Simulation summary

With DFT (PBEsol), we obtain for L12 Ni₃Ge a G of 97 GPa and a Young's modulus (Y) of 254 GPa. With r2SCAN meta-GGA, we obtain for NdPt₃B (P4mm, No. 99) (remark: 4f moments left out) a net spin moment of 0.0 Bohr magnetons per atom. Calculations on Lu₂GeO₅ (C2/c, No. 15) with HSE06 hybrid DFT yield a calculated energy gap of 5.6 eV. With r2SCAN meta-GGA, we obtain for a neutral C vacancy in Nb₃C₂ (Fddd, No. 70) a change in total cell magnetization due to one vacancy of 0.00 μB. With r2SCAN meta-GGA, we obtain for HgZn₃S₄ (Pmn2₁, No. 31) a theoretical density of 5.19 g/cm³, an energy relative to the most stable decomposition products of 16 meV per atom and a cohesive energy of 2.87 eV atom⁻¹. Calculations on the spinel Y₂CdSe₄ (111) surface with r²SCAN+rVV10 yield a surface energy per unit area of 0.8 J m⁻². Calculations on BaZrTe₃ (Pnma, No. 62) with r2SCAN meta-GGA yield a bulk modulus B0 of 35 GPa. With evGW0 from r²SCAN, we obtain for Rb₂Pt(CN)₄ (rubidium platinocyanide) (Imma, No. 74) a lowest direct quasiparticle bandgap at the evGW₀ level of 4.75 eV. With self-consistent phonons (a learned potential corrected by r²SCAN+U, on DFT's structure as the potential relaxed it when warm), we obtain for hexagonal strontium nickelate (temperature: 300) a SCPH anharmonicity parameter σ at room temperature with an r2SCAN+U-corrected interatomic potential and no zero-point fluctuations of 0.21. With HSE06 with spin-orbit coupling where it matters, at 300 K, we obtain for HfW₂O₈ (hafnium tungstate) (C2/c, No. 15) a conduction-band DOS effective mass from HSE06 of 1.58 mₑ. With a hydrogen-like model (on r²SCAN+rVV10's band mass), we obtain for Ge-site Cu in α-germanium(II) sulfide (remark: a hydrogen-like estimate) an acceptor level position above Ev of 0.05 eV. Calculations on Zn₃BeO₄ (I4̄2m, No. 121) with HSE06+D3 yield a calculated energy gap of 3.5 eV. Calculations on In₃PTe₃ (Pmn2₁, No. 31) with r²SCAN+rVV10 yield a net spin moment of 0.0 Bohr magnetons per atom. Calculations on AlSiCN (P3m1, No. 156) with r2SCAN meta-GGA yield a theoretical density of 3.24 g/cm³, an energy relative to the most stable decomposition products of 38 meV per atom and a cohesive energy of 6.09 eV atom⁻¹. With PBE0, we obtain for Sr7Mg16PtO24 (Fmm2) a theoretical density of 4.41 g/cm³ and an energy relative to the most stable decomposition products of 122 meV per atom. With r2SCAN meta-GGA, we obtain for Ba8Sr8Ca8WMo7O48 (F-43m) a V/N of 14 Å³ per atom. Calculations on InAsTe3 (R3m) with HSE06 hybrid DFT yield a calculated minimum direct energy gap of 1.11 eV and a calculated Eg (with SOC) of 0.23 eV. Calculations on the (11-20) surface of BaZrGe3O9 (P-6c2) with r2SCAN meta-GGA yield a surface energy per unit area of 1.2 J m⁻². With r²SCAN+rVV10, we obtain for InTaF6 (Fm-3m) a V/N of 25 Å³ per atom. With RPBE, we obtain for the (001) surface of ZrTaN (P4/nmm) (slab: large) a H adsorption energy (RPBE) of 0.27 eV. Calculations on ZnV2O6 (C2/m) with HSE06 hybrid DFT yield a calculated energy gap of 4.2 eV. Measurements on it find a band gap of 2.09 eV (powder, diffuse reflectance). With r2SCAN meta-GGA, we obtain for CeNi4Zn (P-6m2) (remark: the magnetic order is undecided) a net spin moment of 0.0 Bohr magnetons per atom. Calculations on the KEr₂CuSe₄ (001) surface (Cmcm, No. 63) with r2SCAN meta-GGA yield a surface energy per unit area of 0.5 J m⁻². With r2SCAN meta-GGA, we obtain for MgPd₂Si (Cmcm, No. 63) a bulk modulus B0 of 120 GPa.